{"compound": "rhombohedral Ni1 O6 Ti2 Zn1", "space_group": "No. 146", "method": "SevenNet-0 (machine-learned potential)", "GH [GPa]": 52.59, "Young's modulus E in the Hill approximation [GPa]": 141.9, "elastic stiffness coefficient c11 [GPa]": 263.8, "elastic stiffness coefficient c12 [GPa]": 139.9, "elastic stiffness coefficient c13 [GPa]": 101.8, "elastic stiffness coefficient c33 [GPa]": 212.9}
{"compound": "WRu3", "space_group": "Pm-3m", "method": "PBEsol", "incompressibility [GPa]": 343}
{"compound": "monoclinic Ag1 As1 Hg1 S3", "space_group": "No. 9", "system": "under biaxial strain of +0.5% in the (001) plane", "method": "PBE", "maximum distance from As to its first-shell neighbors [Å]": 2.333, "strain perpendicular to the (001) plane [%]": -0.440}
{"compound": "rhombohedral As1 Ga1 In1 P1", "space_group": "No. 160", "method": "PET-OMat-S (machine-learned potential)", "formation energy from the elements [eV per atom]": -0.24}
{"compound": "orthorhombic Al1 N4 Sc3", "space_group": "No. 65", "method": "MACE-MPA-0 (machine-learned potential)", "volume [Å3/atom]": 10.8}
{"compound": "tetragonal Co1 In3", "space_group": "No. 136", "system": "under biaxial strain of +0.75% in the (001) plane", "method": "PBEsol", "volume [Å3/atom]": 20.2, "observed": "unstrained Co1 In3 (P42/mnm): volume 20.70 Å³/atom (diffraction)"}
{"compound": "hexagonal Cs5 Na1 Se3", "space_group": "No. 189", "method": "PBE", "remark": "doubtful", "hole effective mass (harmonic mean over directions) [mₑ]": 0.925}
{"compound": "trigonal Nb1 S5 Se3 W3", "space_group": "No. 156", "method": "r2SCAN+D3(BJ)", "volume [Å3/atom]": 19.2}
{"compound": "Pb3ZrTi2O9", "space_group": "P4mm", "system": "+2% biaxial strain in the (001) plane, other dimensions held", "method": "PBE", "theoretical VBM–CBM gap [eV]": 1.61}
{"compound": "Co2TiAg", "space_group": "Pmm2", "system": "on the lattice of Co2NiAg", "method": "r2SCAN", "magnetic moment per atom [μB/atom]": 0.56}
{"compound": "tetragonal Pb2 Se1 Te1", "space_group": "No. 123", "system": "uniaxial [110] strain of +0.75%", "method": "PBE", "remark": "doubtful: the gap is so narrow that the bands may be inverted", "average electron effective mass [mₑ]": 0.14}
{"compound": "trigonal S1 Se2 Te1 W2", "space_group": "No. 156", "system": "0% unlike-species pairs, P3m1 ordering", "method": "r2SCAN+D3(BJ)", "theoretical VBM–CBM gap [eV]": 0.78}
{"compound": "Mo2VReS8", "space_group": "P-6m2", "system": "+2% biaxial strain in the (0001) plane", "method": "PBE+D3(BJ)", "lattice parameter a [Å]": 3.214, "unit-cell parameter c [Å]": 23.52, "ρ [g/cm^3]": 5.408, "average distance from each atom to its closest neighbor [Å]": 2.394, "minimum distance from S to its nearest neighbors [Å]": 2.362, "maximum distance from S to its first-shell neighbors [Å]": 2.418}
{"compound": "rhombohedral C1 Cr1 N1 Nb1", "space_group": "No. 160", "method": "PBEsol", "volume [Å3/atom]": 9.7}
{"compound": "ZnSiN2", "space_group": "R3m", "system": "-1.6% biaxial strain in the (0001) plane", "method": "HSE06@PBE", "theoretical VBM–CBM gap [eV]": 2.33}
{"compound": "PtS2", "space_group": "Fd-3m", "method": "PBEsol", "theoretical minimum vertical band gap [eV]": 1.257}
{"compound": "orthorhombic Al1 Cs1 O1 S1", "space_group": "No. 25", "method": "MACE-MPA-0 (machine-learned potential)", "remark": "without LO-TO splitting", "highest Γ-point phonon frequency [1/cm]": 503}
{"compound": "rhombohedral C1 Si7", "space_group": "No. 146", "system": "+1.6% biaxial strain in (0001), no Poisson relaxation", "method": "PBEsol", "density of states within about 0.2 eV of the Fermi energy [states/eV per atom]": 0.137, "E(ε) − E(0) [meV per atom]": 5.847, "mean in-plane stress (negative in compression) [GPa]": 3.721}
{"compound": "Ge2SiN4", "space_group": "Cc", "system": "-1.5% biaxial strain in the (001) plane, other dimensions held", "method": "PBEsol", "mean in-plane stress (negative in compression) [GPa]": -8.293}
{"compound": "trigonal B1 In5 N4 P2", "space_group": "No. 156", "method": "SevenNet-0+D3(BJ) (machine-learned potential)", "remark": "without LO-TO splitting", "highest Γ-point phonon frequency [1/cm]": 764}
{"compound": "Cs3RbPt2Cl12", "space_group": "P-4m2", "method": "r2SCAN", "min. optical phonon freq. at Γ (imag. as negative) [1/cm]": 38.92, "average electronic part of the relative permittivity": 3.021, "directionally averaged long-wavelength refractive index": 1.738}
{"compound": "monoclinic Ge1 N8 Si5", "space_group": "No. 6", "system": "under biaxial strain of +1.5% in the (001) plane", "method": "GFN1-xTB (tight binding)", "E(ε) − E(0) [meV per atom]": 5.113, "mean in-plane stress (negative in compression) [GPa]": 4.662}
{"compound": "wurtzite CdSe", "space_group": "P63mc", "system": "-0.75% biaxial strain in the (0001) plane", "method": "SevenNet-0+D3(BJ) (machine-learned potential)", "remark": "without LO-TO splitting", "highest Γ-point phonon frequency [1/cm]": 182}
{"compound": "Zn3In2Si3N8", "space_group": "Pm", "method": "PET-OMAD-S (machine-learned potential)", "incompressibility [GPa]": 167}